Computed values

Compound	Space group	Case	Theory	Remark	Result	experiment
YNbO4	P2/c	at 2.5 GPa	CAM-B3LYP	-	calculated band gap 8.2 eV	YNbO4 (C2/c): optical gap 4.4 eV (at an unstated temperature, from Tauc plots of transmittance, on a single crystal)
intermetallic Mg$_{4}$AuAl	I422	-	PET-OMAD-S (machine-learned potential)	without LO-TO splitting	highest-frequency Γ mode without LO–TO splitting 329 cm^-1	-